{"compound": "α-quartz silicon dioxide", "method": "DFT (PBE)", "remark": "doubtful: it includes the strain energy of another functional's geometry", "energy of formation [eV per atom]": -2.80, "experiment": "formation enthalpy -911 kJ/mol (α-quartz, 298 K)"}
{"compound": "PtAgCu2", "space_group": "R-3m, rhombohedral", "method": "DFT (r2SCAN)", "remark": "doubtful: it includes the strain energy of another functional's geometry", "energy of formation [eV per atom]": -0.02}
{"compound": "ZrSSe", "system": "two-dimensional (2D) nanosheet", "method": "GFN1-xTB (tight binding)", "remark": "without LO-TO splitting", "top optical phonon [cm⁻¹]": 272}
{"compound": "ordered HgS0.25Se0.75", "space_group": "P3m1, trigonal", "system": "-1.2% biaxial strain parallel to (0001)", "method": "AM05", "volume [Å³ per atom]": 27.5}
{"compound": "ordered In0.25Ga0.25Al0.5N", "space_group": "Cm, monoclinic", "system": "+1.2% [010] uniaxial strain", "method": "DFT (PBEsol)", "lowest optical phonon at the zone centre (negative if imaginary) [cm⁻¹]": 117.8, "mean electronic relative permittivity": 5.631, "long-wavelength refractive index (mean over directions)": 2.373}
{"compound": "PbCdSSe", "space_group": "P3m1, trigonal", "system": "+1% [11-20] uniaxial strain", "method": "DFT (PBE)", "hole mass (harmonic mean over directions) [m_e]": 0.503, "energy relative to the unstrained cell [meV/atom]": 0.324, "uniaxial stress, positive in tension [GPa]": 0.454}
{"compound": "CuMnSb", "space_group": "I-4m2, tetragonal", "system": "ε = +2% along [110], all other strain components zero", "method": "DFT (PBE)", "theoretical band gap [eV]": 0.00, "experiment": "unstrained CuMnSb (F-43m): band gap 0 eV (a metal, no gap)"}
{"compound": "PdAuSn8", "space_group": "C222", "system": "-1.5% biaxial strain in the (001) plane", "method": "PET-MAD-S 1.6 (machine-learned potential)", "energy relative to the unstrained cell [meV/atom]": 3.169, "mean in-plane stress, positive in tension [GPa]": -1.392}
{"compound": "NiSi", "space_group": "Pmmn", "system": "+3.6% biaxial strain in the (010) plane, other dimensions held", "method": "SevenNet-0 (machine-learned potential)", "remark": "doubtful: it relaxed to a cell whose proportions differ from the given one's by over 8%", "lowest optical phonon at the zone centre (negative if imaginary) [cm⁻¹]": 126.1}
{"compound": "ordered Zr0.5Ti0.5O2", "space_group": "P2/c, monoclinic", "method": "DFT (PBE)", "theoretical smallest direct gap [eV]": 2.891, "experiment": "Zr0.5Ti0.5O2 (alloy, Pbcn): band gap 3.65 eV (diffuse reflectance at room temperature)"}
{"compound": "ordered InP0.4Sb0.6", "space_group": "Imm2, orthorhombic", "method": "DFT (r2SCAN)", "remark": "doubtful: the gap is so narrow that the bands may be crossed or inverted", "theoretical smallest direct gap [eV]": 0.052}
{"compound": "MgCdZnO3", "space_group": "Imm2, orthorhombic", "system": "-1.5% [100] uniaxial strain", "method": "DFT (PBE)", "energy relative to the unstrained cell [meV/atom]": 1.044, "uniaxial stress, positive in tension [GPa]": -1.505}
{"compound": "In2GeSiO7", "space_group": "Cm, monoclinic", "system": "+0.75% [100] uniaxial strain", "method": "DFT (PBEsol)", "lattice constant a [Å]": 6.650, "lattice constant b [Å]": 8.749, "lattice constant c [Å]": 4.840, "density [g/cm³]": 5.337, "mean distance to the nearest neighbour [Å]": 1.763, "shortest distance from O to its first shell of neighbours [Å]": 1.615}
{"compound": "CuHfTiAs3", "space_group": "Pmm2, orthorhombic", "method": "DFT (PBEsol)", "energy of formation [eV per atom]": -0.64}
{"compound": "sodium arsenide (Na3As)", "space_group": "P6_3/mmc, hexagonal", "method": "hybrid DFT (HSE06)", "theoretical band gap [eV]": 0.67}
{"compound": "B4 magnesia", "method": "DFT (PBEsol)", "mean electron mass [electron masses]": 0.34}